Calculated properties

Compound & Symmetry & Case & expt. & Method & Remark & Result \\
\hline
orthorhombic Pb7HgTe8 & Pmmm & neutral Vac_Pb (site 4 of 4), 32-atom cell & - & WC & - & theoretical widest gap in the density of states around E_F 0.281 eV; theoretical electronic gap between occupied and empty levels 0.000 eV \\
monoclinic Ag2HgSnS2Se2 & C2 & Au_Ag, 25% Au & - & TPSS & - & theoretical widest gap in the density of states around E_F 0.546 eV; theoretical electronic gap between occupied and empty levels 0.546 eV \\
triclinic In2Al2AsSb3 & P1 & neutral Al_As, 32-atom cell & - & SCAN & - & theoretical widest gap in the density of states around E_F 0.567 eV; theoretical electronic gap between occupied and empty levels 0.000 eV \\
monoclinic Ag2CdSnS2Se2 & C2 & - & - & HLE17 & - & theoretical widest gap in the density of states around E_F 0.840 eV; theoretical electronic gap between occupied and empty levels 0.840 eV \\
monoclinic Ge8SSe6Te & Pm & Ga_Ge (site 1 of 8), 1 in 16 & - & HSE06 hybrid DFT & - & theoretical widest gap in the density of states around E_F 0.462 eV; theoretical electronic gap between occupied and empty levels 0.000 eV \\
Pb7S2Se3Te2 & P-1 & Cl substituting for Se (site 1 of 2), 1 in 6 & - & HSE06 hybrid DFT & - & theoretical widest gap in the density of states around E_F 0.814 eV; theoretical electronic gap between occupied and empty levels 0.000 eV \\
monoclinic LaLuTa2O8 & P2 & - & - & BLYP & - & theoretical widest gap in the density of states around E_F 3.957 eV; theoretical electronic gap between occupied and empty levels 3.957 eV \\
trigonal Ga5Al3Se4S4 & P3m1 & - & - & HSE06+D3(BJ) & - & theoretical widest gap in the density of states around E_F 1.655 eV; theoretical electronic gap between occupied and empty levels 1.655 eV \\
CdIn2Se4 & Fmm2 & Sc substituting for In (site 2 of 2), 1 in 8 & undoped CdIn2Se4 (phase not stated): band gap 1.55 eV (298 K) & HSEsol & - & theoretical widest gap in the density of states around E_F 1.870 eV; theoretical electronic gap between occupied and empty levels 1.870 eV \\
tetragonal RbReO4 & I41/a & Mo_Re, 1 in 8 & - & DFT (PBEsol) & - & theoretical widest gap in the density of states around E_F 4.013 eV; theoretical electronic gap between occupied and empty levels 0.060 eV \\
Cd3HgS2Se2 & R3m & - & - & HSE06 hybrid DFT & - & theoretical widest gap in the density of states around E_F 1.128 eV; theoretical electronic gap between occupied and empty levels 1.128 eV \\
orthorhombic SbTaO4 & Pnna & Mo_Ta, 1 in 8 & undoped SbTaO4 (Pna21): band gap 3.7 eV (powder, diffuse reflectance) & HSE06 hybrid DFT & doubtful & theoretical widest gap in the density of states around E_F 2.026 eV \\
rhombohedral Mg2Pb2SnS5 & R3m & neutral Vac_Mg (site 1 of 2), 30-atom cell & - & HSE06 hybrid DFT & - & theoretical widest gap in the density of states around E_F 1.076 eV; theoretical electronic gap between occupied and empty levels 0.447 eV \\
C40 CrSi2 & P6222 & - & band gap 0.4 eV (hexagonal C40, quoted from earlier experiments) & PBE0 & - & theoretical widest gap in the density of states around E_F 1.988 eV; theoretical electronic gap between occupied and empty levels 1.988 eV \\
2H-WS2 & P63/mmc & Si substituting for W, 1 in 8 & undoped WS2 (P63/mmc): band gap 1.4 eV (indirect, bulk) & DD-RSH-CAM & - & theoretical widest gap in the density of states around E_F 0.806 eV \\
spinel GeCu2O4 & I41/amd & Ir_Cu, 1 in 8 & - & HSE06 hybrid DFT & doubtful & theoretical widest gap in the density of states around E_F 1.921 eV \\
M-YTaO4 & C2/c & Rh substituting for Y, 1 in 4 & undoped YTaO4 (C2/c): optical gap 5.0 eV (single crystal, absorption edge from Tauc plots of polarized transmittance) & DD-r²SCANH & - & theoretical widest gap in the density of states around E_F 4.080 eV; theoretical electronic gap between occupied and empty levels 4.080 eV \\
rhombohedral SrAl2As2 & R-3m & In_Al, 1 in 14 & - & PBEsol0 & - & theoretical widest gap in the density of states around E_F 1.182 eV; theoretical electronic gap between occupied and empty levels 1.182 eV \\
orthorhombic Ag2BiO3 & Pnn2 & - & optical gap 1.25 eV (roughly, at an unstated temperature, by spectroscopic ellipsometry, on a polycrystal) & GW (G₀W₀@PBE) & doubtful & theoretical widest gap in the density of states around E_F 1.118 eV \\
Sr2CuO2At & R-3m & - & - & HSE06 hybrid DFT & - & theoretical widest gap in the density of states around E_F 3.197 eV; theoretical electronic gap between occupied and empty levels 3.197 eV \\
rhombohedral MnCr2GeS6 & R3 & neutral H_i, 30-atom cell & - & HSE12 & doubtful & theoretical widest gap in the density of states around E_F 0.373 eV \\
monoclinic Mg3Cd2Zn3O8 & Cm & - & - & HSE06 hybrid DFT & - & theoretical widest gap in the density of states around E_F 2.139 eV; theoretical electronic gap between occupied and empty levels 2.139 eV \\
Au2SeCl2 & P-1 & Bi substituting for Se, 25% Bi & - & HSE06+D3(BJ) & - & theoretical widest gap in the density of states around E_F 0.606 eV; theoretical electronic gap between occupied and empty levels 0.000 eV \\
tetragonal Hf2ZrNi4Sb4 & I-42m & neutral Sb_Hf, 33-atom cell & - & HSE06 hybrid DFT & - & theoretical widest gap in the density of states around E_F 0.451 eV; theoretical electronic gap between occupied and empty levels 0.000 eV \\
monoclinic AgGa2S3I & Cm & P_S (next to 2 Ag and 2 Ga), 1 in 15 & - & HSE06 hybrid DFT & - & theoretical widest gap in the density of states around E_F 1.031 eV; theoretical electronic gap between occupied and empty levels 1.031 eV; net spin magnetization integrated over the cell 1 μ_B; largest single-site spin moment (m_max) 0.359 μ_B \\
In3Ga4P3As4 & R3m & Ge substituting for In (next to 4 As), 1 in 9 & - & HSE06 hybrid DFT & - & theoretical widest gap in the density of states around E_F 0.775 eV; theoretical electronic gap between occupied and empty levels 0.000 eV \\
rhombohedral ordered Mg0.5Hg0.5S & R-3m & neutral S_i, 28-atom cell & - & DD-r²SCANH & - & theoretical widest gap in the density of states around E_F 2.433 eV; theoretical electronic gap between occupied and empty levels 2.433 eV \\
tetragonal Be2Zn2STe3 & P-4m2 & Au_Be, 1 in 8 & - & HSE06 hybrid DFT & - & theoretical widest gap in the density of states around E_F 1.790 eV; theoretical electronic gap between occupied and empty levels 0.000 eV \\
trigonal Hf4ZrS5Se5 & P3m1 & Te_S (site 2 of 5), 1 in 15 & - & HSE06+D3(BJ) & - & theoretical widest gap in the density of states around E_F 1.031 eV; theoretical electronic gap between occupied and empty levels 1.031 eV \\
ε-InSe & P-6m2 & Zn_In (site 2 of 2), 1 in 16 & undoped InSe (P-6m2): band gap 1.31 eV (4 K, near-band-edge photoluminescence peak) & HSE06+D3(BJ) & - & theoretical widest gap in the density of states around E_F 0.771 eV; theoretical electronic gap between occupied and empty levels 0.000 eV \\
triclinic Pb6SSeTe4 & P1 & - & - & DFT (PBEsol) & - & theoretical widest gap in the density of states around E_F 0.470 eV; theoretical electronic gap between occupied and empty levels 0.470 eV \\
BaMnS2O8 & R-3 & neutral O vacancy (4-fold site), 36-atom cell & - & HSEsol & - & theoretical widest gap in the density of states around E_F 5.773 eV; theoretical electronic gap between occupied and empty levels 5.773 eV; net spin magnetization integrated over the cell 15 μ_B; largest single-site spin moment (m_max) 4.486 μ_B \\